Computed values

When Ni4GaGe3 (Im-3m) is calculated with GGA-PBEsol, the near-Fermi-level density of states (DOS, window half-width ≈ 0.2 eV) is 0.419 states/eV per atom, the G_VRH is 24.79 GPa, the Young's modulus (Voigt–Reuss–Hill average) is 70.65 GPa, the elastic stiffness constant C11 is 185.1 GPa, the elastic stiffness constant C12 is 142.6 GPa and the elastic stiffness constant C44 is 27.50 GPa.

We ran HSE06+D3(BJ) on PtSnTiS6 (P3m1, no. 156) ([1-100], [11-20] shear strain component = +3.6%) and found that its calculated band gap is 0.73 eV.

When ZnBe2MgS4 (P-42m, no. 111) is calculated with B3PW91, the calculated minimum direct band gap is 4.661 eV.

When CuWTi (P4/nmm, no. 129) is calculated with BEEF-vdW, the formation enthalpy is -0.11 eV/atom.

We ran HSE06 on TiAg4TeS3 (Cm, no. 8) and found that its formation enthalpy is -0.54 eV/atom.

We ran GGA-PBEsol on Al4ScCuO8 (R3m, no. 160) and found that its elastic stiffness constant C33 is 377.1 GPa, its elastic stiffness constant C44 is 63.39 GPa, its isotropic Poisson ratio (VRH) is 0.308, its polycrystalline P-wave velocity is 8.431 km s⁻¹, its transverse sound velocity v_t of the polycrystalline aggregate is 4.445 km s⁻¹ and its Debye temperature from elastic constants is 692.5 K.

When Ga2CuRu (P4/mmm, no. 123) (lattice parameters set to RuIrGa2 values) is calculated with GGA-PBEsol, the ab-plane ρ × λ is 8.376 10⁻¹⁶ Ω m² and the c-axis resistivity–mean free path product is 12.25 10⁻¹⁶ Ω m².

When Ti2NbTa3C6 (P3m1, no. 156) is calculated with PET-OMAD-S (machine-learned potential), the formation enthalpy is -0.80 eV/atom.

When RbIF6 (R-3, no. 148) is calculated with r²SCAN (remark: doubtful), the hole effective mass m_h* harmonically averaged over directions is 6.175 m_e.

We ran BEEF-vdW on GaInNAs (P3m1, no. 156) and found that its mean atomic volume is 20.1 Å3/atom.

When PbSi5C2 (Amm2, no. 38) is calculated with GGA-PBEsol, the formation enthalpy is 0.44 eV/atom.

When PbZrO4 (Cmmm, no. 65) is calculated with SevenNet-l3i5 (machine-learned potential), the mean atomic volume is 14.0 Å3/atom.

When unstrained Cu2ZnSnSe4 (I-4) is measured, the thermal conductivity is 3.2 W/(m K) and the thermal conductivity is 3.3 W/(m K) (300 K). We ran r²SCAN on kesterite Cu2ZnSnSe4 (I-4) (+1% biaxial strain in the (001) plane) and found that its lowest q = 0 optical phonon frequency ν_opt (minus sign if imaginary) is 60.86 cm^-1, its Tr(κ_L)/3 at room temperature is 6.486 W/mK, its phonon thermal conductivity perpendicular to the c-axis at room temperature is 6.416 W/mK, its c-axis lattice thermal conductivity at room temperature is 6.627 W/mK and its average lattice thermal conductivity of the isotopically pure crystal at room temperature is 6.548 W/mK.

We ran AM05 on IrLa6O12 (R-3, no. 148) ([0001] axis strained uniaxially by +1.6%) and found that its net magnetic moment μ is 0.16 μB per atom.

We ran r2SCAN+rVV10 on TiHfGe (Ima2, no. 46) and found that its formation enthalpy is -0.67 eV/atom.

When CuNa2AsS4 (I-42m, no. 121) is calculated with LDA (remark: doubtful: the cell is unstable against strain in DFT), the elastic stiffness constant C11 is 55.60 GPa, the elastic stiffness constant C12 is 48.26 GPa, the elastic stiffness constant C13 is 33.90 GPa, the elastic stiffness constant C33 is 81.58 GPa and the elastic stiffness constant C44 is -11.28 GPa.

We ran RPA@r2SCAN on KNaCdTe2 (I-4m2) and found that its formation enthalpy is -0.92 eV/atom.

When CoFe2Ir6Zr3 (C2/m, no. 12) is calculated with PET-OMat-S (machine-learned potential), the formation enthalpy is -0.52 eV/atom.

When ZnCdK2P2 (P-6m2, no. 187) is calculated with PET-OMat-S (machine-learned potential), the elastic stiffness constant C44 is 13.37 GPa, the isotropic Poisson ratio (VRH) is 0.233, the polycrystalline P-wave velocity is 4.305 km s⁻¹, the transverse sound velocity v_t of the polycrystalline aggregate is 2.540 km s⁻¹ and the Debye temperature from elastic constants is 278.8 K.

We ran r²SCAN on Bi2TmO4I (P4/mmm, no. 123) and found that its net magnetic moment μ is 0.25 μB per atom.

We ran MS1 on BeBa3N2O (P4/mmm, no. 123) and found that its mean atomic volume is 20.7 Å3/atom.

We ran HSE12s on SnPbSeTe (Amm2, no. 38) and found that its calculated minimum direct band gap is 0.705 eV.

We ran PET-MAD-S 1.6 (machine-learned potential) on Tl4LiBr3I2 (C2/m, no. 12) (remark: without LO-TO splitting) and found that its highest phonon wavenumber at q = 0 (without LO–TO splitting) is 327 cm^-1.

When VKCl6 (F-43m, no. 216) is calculated with HSE06, the calculated band gap is 1.99 eV.